## Sn4SSe5Te2 (P3m1), +1% biaxial strain in the (0001) plane
PBE+D3(BJ) results
lattice constant a: 3.900 Å
lattice constant c: 24.21 Å
density: 6.024 g/cm³
mean distance to the nearest neighbour: 2.768 Å
shortest distance from Te to its first shell of neighbours: 2.928 Å
longest distance from Te to its first shell of neighbours: 2.940 Å

## tetragonal MnZn₂S₃ (I4̄m2, tetragonal)
MACE-MPA-0 (machine-learned potential) results
elastic Debye temperature: 295.1 K

## 8H-ZnS, [0001] axis strained uniaxially by +2%
Stillinger-Weber (force field) results
energy relative to the unstrained cell: 1.522 meV/atom
uniaxial stress, positive in tension: 1.255 GPa

## monoclinic Ge₂SeTe (Cm, monoclinic), applied [100]–[010] shear of +3.6%
DFT-r2SCAN results
remark: doubtful: a label or description may not fit the structure that was computed
energy relative to the unstrained cell: 1.651 meV/atom
shear stress: 0.553 GPa

## tetragonal Co₂NiCu (I4/mmm, tetragonal)
MACE-MPA-0 (machine-learned potential) results
elastic constant C44: 127.6 GPa
Poisson's ratio (Hill average): 0.289
longitudinal speed of sound in a polycrystal: 5.946 km/s
transverse speed of sound in a polycrystal: 3.240 km/s
elastic Debye temperature: 481.2 K

## rhombohedral Ba₂BiTaO₆ (R3̄, rhombohedral), [0001] axis strained uniaxially by +1%
PBE0@PBE results
calculated smallest direct gap: 4.435 eV
experiment: Ba2BiTaO6 (R-3): band gap 3.2 eV (film, 40 nm, optical absorption)

## rhombohedral Pb₃Sn₂S₂Se₃ (R3m, rhombohedral), ε_biax = +3% in the (001) plane, all other strains zero
DFT-PBE results
energy relative to the unstrained cell: 9.377 meV/atom
mean in-plane stress, positive in tension: 1.796 GPa

## tetragonal CaTiO₂S (P4/mmm, tetragonal)
DFT-PBE results
remark: doubtful
hole mass (harmonic mean over directions): 1.470 m_e

## SrTiO3 (P4mm)
DFT-PBEsol results
density: 5.146 g/cm³
mean distance to the nearest neighbour: 2.079 Å
lattice constant a: 3.894 Å
lattice constant c: 3.905 Å
mean distance from the Sr site to its 12 nearest neighbours: 2.756 Å
experiment: SrTiO3 (cubic perovskite, Pm-3m): density 5.118 g/cm³ (ceramic, X-ray (theoretical) density from measured unit cell volume, X-ray diffraction)

## FeCo2NiB2 (Cm), +2% biaxial strain in the (001) plane
DFT-PBEsol results
calculated band gap: 0.00 eV

## trigonal Cu₆SeS₅ (P3m1, trigonal)
MS2 results
calculated band gap: 0.00 eV

## trigonal TaNbC (P3m1, trigonal), biaxial ε∥ = +3%, (112̄0) plane
PW91 results
density of states at the Fermi level: 0.229 states/eV per atom

## orthorhombic Hf₂TiO₆ (Immm, orthorhombic)
DFT-PBE results
energy of formation: -3.22 eV/atom

## tetragonal Pb₂NbRuO₆ (P4/mmm, tetragonal)
DFT-PBE results
net moment: 0.11 μB/atom

## trigonal CdZnSSe (P3m1, trigonal), biaxial ε∥ = +1%, (0001) plane
DFT-PBE results
strain normal to the (0001) plane: -0.660 %

## trigonal Ga₄TeSeS₂ (P3m1, trigonal)
GW (G0W0@PBE) results
calculated smallest direct gap: 1.243 eV